Q: What does PBEsol give for Ag3Cu2PdSn2 (R3m)?
A: The crystallographic density Dx is 10.02 g/cm3, the average nearest-neighbor distance is 2.749 angstrom, the lattice parameter a is 4.525 angstrom, the unit-cell edge length c is 22.28 angstrom and the mean Pd-site bond distance (CN = 8) is 2.776 angstrom.

Task: estimate the PBEsol result for Sn (P63/mmc).
Answer: crystallographic density Dx 5.636 g/cm3, average nearest-neighbor distance 2.828 angstrom, lattice parameter a 4.622 angstrom, unit-cell edge length c 15.12 angstrom and mean Sn-site bond distance (CN = 4) 2.832 angstrom
In the lab, Sn (A5, I41/amd) shows a density of 7.3 g/cm³ (298 K).

Q: What does PBEsol give for BiTi3 (P63/mmc)?
A: The crystallographic density Dx is 8.123 g/cm3, the average nearest-neighbor distance is 2.851 angstrom, the lattice parameter a is 5.911 angstrom, the unit-cell edge length c is 4.764 angstrom and the mean Bi-site bond distance (CN = 12) is 2.967 angstrom.

Q: What does PBE+D3(BJ) give for Ag2ClI (P4mm)?
A: The crystallographic density Dx is 6.228 g/cm3, the average nearest-neighbor distance is 2.721 angstrom, the lattice parameter a is 4.672 angstrom, the unit-cell edge length c is 4.618 angstrom and the mean Ag-site bond distance (CN = 8) is 3.034 angstrom.

Task: estimate the LDA result for NbP (P63/mmc).
Answer: crystallographic density Dx 6.708 g/cm3, average nearest-neighbor distance 2.513 angstrom, lattice parameter a 3.261 angstrom, unit-cell edge length c 6.659 angstrom and mean Nb-site bond distance (CN = 6) 2.513 angstrom
In experiments on NbP (tetragonal, I41md), the density is 6.5 g/cm³ (298 K).

Task: estimate the PBEsol result for LaLuO3 (P-3m1).
Answer: crystallographic density Dx 8.431 g/cm3, average nearest-neighbor distance 2.302 angstrom, lattice parameter a 3.744 angstrom, unit-cell edge length c 11.74 angstrom and mean Lu-site bond distance (CN = 4) 2.215 angstrom

Task: estimate the PBE result for Ba2O6ScTa (P4/mmm).
Answer: crystallographic density Dx 6.933 g/cm3, average nearest-neighbor distance 2.183 angstrom, lattice parameter a 4.127 angstrom, unit-cell edge length c 8.389 angstrom and mean Sc-site bond distance (CN = 6) 2.120 angstrom

Q: What does PBE give for C2NbTi (R-3m)?
A: The crystallographic density Dx is 6.373 g/cm3, the average nearest-neighbor distance is 2.198 angstrom, the lattice parameter a is 3.122 angstrom, the unit-cell edge length c is 15.26 angstrom and the mean Nb-site bond distance (CN = 6) is 2.222 angstrom.

Task: estimate the PBEsol result for EuAgAs (P63/mmc).
Answer: crystallographic density Dx 8.325 g/cm3, average nearest-neighbor distance 2.793 angstrom, lattice parameter a 4.466 angstrom, unit-cell edge length c 7.730 angstrom and mean Eu-site bond distance (CN = 12) 3.222 angstrom
In experiments on it, the density is 7.76 g/cm³ (Ni2In type, single crystal, X-ray density, X-ray diffraction) and a = 4.516, c = 8.107 Å.

Q: What does PBEsol give for S (P3121)?
A: The crystallographic density Dx is 2.150 g/cm3, the average nearest-neighbor distance is 2.074 angstrom, the lattice parameter a is 4.416 angstrom, the unit-cell edge length c is 4.397 angstrom and the mean S-site bond distance (CN = 2) is 2.074 angstrom.
Measurements on S (cycloheptasulfur (S7)) find a density of 2.09 g/cm³ (single crystal, 193 K).

Q: What does PBE give for B4NP3 (Pmm2)?
A: The crystallographic density Dx is 3.041 g/cm3, the average nearest-neighbor distance is 1.784 angstrom, the lattice parameter a is 3.075 angstrom, the cell length b is 6.169 angstrom, the unit-cell edge length c is 4.322 angstrom and the mean P-site bond distance (CN = 4) is 1.951 angstrom.

Task: estimate the PBEsol result for H2NaO3PTe (Cm).
Answer: crystallographic density Dx 3.198 g/cm3, average nearest-neighbor distance 1.527 angstrom, lattice parameter a 6.372 angstrom, cell length b 6.461 angstrom, unit-cell edge length c 6.544 angstrom and conventional-cell β 116.8 °

Task: estimate the PBEsol result for Ge2HfN4 (Cc).
Answer: crystallographic density Dx 7.705 g/cm3, average nearest-neighbor distance 1.858 angstrom, lattice parameter a 6.431 angstrom, cell length b 9.906 angstrom, unit-cell edge length c 5.849 angstrom and conventional-cell β 118.5 °

Task: estimate the PBE result for NiPtSi2 (Pmn21) (Pm ordering, 100% unlike pairs).
Answer: crystallographic density Dx 9.264 g/cm3 and average nearest-neighbor distance 2.366 angstrom

Task: estimate the r2SCAN result for CGeNb2 MAX phase.
Answer: crystallographic density Dx 7.827 g/cm3, average nearest-neighbor distance 2.337 angstrom, lattice parameter a 3.262 angstrom, unit-cell edge length c 12.45 angstrom and mean Nb-site bond distance (CN = 3) 2.212 angstrom
Experiment gives CGeNb2 (P63/mmc) a density of 7.7 g/cm³ (theoretical density from lattice parameters) and a = 3.24, c = 12.82 Å.

Q: What does PBE give for CuNb2 (P4/mmm)?
A: The crystallographic density Dx is 7.599 g/cm3, the average nearest-neighbor distance is 2.606 angstrom, the lattice parameter a is 4.215 angstrom, the unit-cell edge length c is 3.067 angstrom and the mean Nb-site bond distance (CN = 4) is 2.606 angstrom.